r²SCAN+D3(BJ) run on C8H6I4 (P-1) finished: volume = 16.8 Å³/atom
DD-r²SCANH run on ScCuBe2Te4 (I-42m), same cell size and shape as Be2CuGaTe4 finished: computed smallest direct gap = 2.108 eV
GGA-PBEsol run on Zn4Pt5Mn (P4/mmm) finished: bulk modulus = 201 GPa
optB86b-vdW run on Pt3S2Te2Se2, atomically thin sheet, in-plane ε_xx = ε_yy = +1% finished: electron affinity = 4.49 eV
HSE run on Mo2Na8N4SO3 (P1), under 7.5 GPa pressure finished: computed smallest direct gap = 3.774 eV
PET-OMAD-S (machine-learned potential) run on Zn3Li4 (P6/mmm) finished: shear modulus (Hill average) = 18.24 GPa, Young's modulus (Hill average) = 46.92 GPa, energy relative to the I4/mmm structure = -40.94 meV/atom, Poisson's ratio (Hill average) = 0.286
HSE run on TiRh3 (Pm-3m), +3.6% biaxial strain in the (110) plane finished: mean Fermi velocity = 5.782 10⁵ m/s
PBEsol+DMFT run on Ni2SSe2 (R-3m), under 6 GPa pressure finished: largest lasting moment of a d shell in the paramagnet = 0.144 μB, largest instantaneous moment of a d shell = 1.081 μB, mass enhancement of the quasiparticles = 1.295
HSE run on InAl4N2As3 (R3m) (remark: doubtful: it includes the strain energy of another functional's geometry) finished: formation energy = -0.35 eV/atom
GGA-PBEsol run on PbPd7Sb2 (Fmmm) (remark: doubtful: it relaxed to a cell whose proportions differ from the given one's by over 8%) finished: lowest optical phonon at the zone centre (negative if imaginary) = 60.35 cm⁻¹, reflectance at 589 nm = 60.58 %, refractive index at 589 nm = 2.413, extinction coefficient at 589 nm = 3.583, refractive index at 193 nm = 1.328, extinction coefficient at 193 nm = 1.728
vdW-DF2 run on tungstenite (tungsten disulfide) (P63/mmc) finished: volume = 20.2 Å³/atom [lab value: volume = 17.68 Å³/atom (diffraction)]
PET-MAD-S 1.6 (machine-learned potential) run on ZnPd2Ag (Fm-3m), starting from the I4/mmm structure finished: formation energy = -0.33 eV/atom
PBEsol+DMFT run on NiK2H4 (I4/mmm), [001], [100] shear strain component = +2.25% finished: largest lasting moment of a d shell in the paramagnet = 0.000 μB, largest instantaneous moment of a d shell = 0.864 μB
HSE run on B2 TiPt (Pm-3m) (remark: doubtful: it includes the strain energy of another functional's geometry) finished: energy relative to the Pmma structure = 189.3 meV/atom
GGA-PBEsol run on NiBa2O4 (Fd-3m) finished: density = 5.433 g/cm³, mean distance to the nearest neighbour = 2.083 Å, lattice constant a = 9.905 Å, mean distance from the Ba site to its 6 nearest neighbours = 2.654 Å
r²SCAN run on ordered Cu2GeTe0.5S0.5Se2 (Cm), ε_biax = -3% in the (010) plane finished: computed smallest direct gap = 0.184 eV
HSE run on NiCaSi2 (P63/mmc), +1% strain applied along the [0001] axis finished: computed band gap = 0.00 eV
LAK run on zircon-type bismuth vanadate, +1.5% strain applied along the [001] axis finished: computed smallest direct gap = 3.174 eV
r²SCAN run on Zn2BeTe2Se (Cm) finished: shear modulus (Hill average) = 30.11 GPa, Young's modulus (Hill average) = 76.75 GPa, Poisson's ratio (Hill average) = 0.275, longitudinal speed of sound in a polycrystal = 4.269 km/s, transverse speed of sound in a polycrystal = 2.380 km/s
PET-OMat-S (machine-learned potential) run on Ga2CdAu2La (P-3m1) finished: shear modulus (Hill average) = 27.47 GPa, Young's modulus (Hill average) = 73.60 GPa, elastic constant C11 = 134.6 GPa, elastic constant C12 = 73.41 GPa, elastic constant C13 = 54.44 GPa, elastic constant C33 = 84.62 GPa
GGA-PBEsol run on Ga3Ir3NbTa2 (Ama2) finished: formation energy = -0.58 eV/atom
HSE12s run on Al2Pd (Fm-3m) finished: computed band gap = 0.00 eV
GGA-PBEsol run on hexagonal delafossite CuScO2, -0.75% strain applied along the [0001] axis finished: volume = 12.6 Å³/atom [lab value: unstrained CuScO2 (P63/mmc): volume = 12.78 Å³/atom (11 K, diffraction)]
MACE-MPA-0 (machine-learned potential) run on Co5Rh (P-62m) finished: formation energy = 0.02 eV/atom
HSE run on In2Zn2N2SO (Pm) finished: computed band gap = 1.06 eV
GW (G0W0@r²SCAN) run on ordered Mg0.5Zn1.5PbTe3 (P3m1), same cell size and shape as MgHg2Zn3Te6 finished: computed smallest direct gap = 1.480 eV
PET-OMAD-S (machine-learned potential) run on ordered TaMo0.5W0.5PtAl5 (Fmm2), under 5 GPa pressure finished: volume = 14.7 Å³/atom
GGA-PBEsol run on GaCdZn2Rh8Sc4 (I4/mmm) finished: formation energy = -0.79 eV/atom
GGA-PBEsol run on MnNi2Sb (Pm-3m) finished: density of states within about 0.4 eV of the Fermi level = 0.583 states/eV per atom, spin polarisation near the Fermi level = -1.68 %, largest spin moment on one atom = 3.404 μB, energy relative to the Fm-3m order = 122.1 meV/atom
r²SCAN run on Al4GaY2Si (Amm2), ε_biax = -1.5% in the (001) plane finished: lattice constant a = 4.485 Å, lattice constant b = 6.017 Å, lattice constant c = 11.15 Å, density = 4.233 g/cm³, mean distance to the nearest neighbour = 2.742 Å, shortest distance from Al to its first shell of neighbours = 2.603 Å
MACE-MPA-0 (machine-learned potential) run on lanthanum arsenate (LaAsO4) (I41/amd), same cell size and shape as LaVO4 finished: shear modulus (Hill average) = 35.73 GPa, Young's modulus (Hill average) = 95.98 GPa, elastic constant C11 = 162.9 GPa, elastic constant C12 = 36.44 GPa, elastic constant C13 = 77.19 GPa, elastic constant C33 = 253.8 GPa
r²SCAN run on Sr2ZrIrO6 (C2/m) finished: shortest distance from O to its first shell of neighbours = 1.992 Å, longest distance from O to its first shell of neighbours = 2.070 Å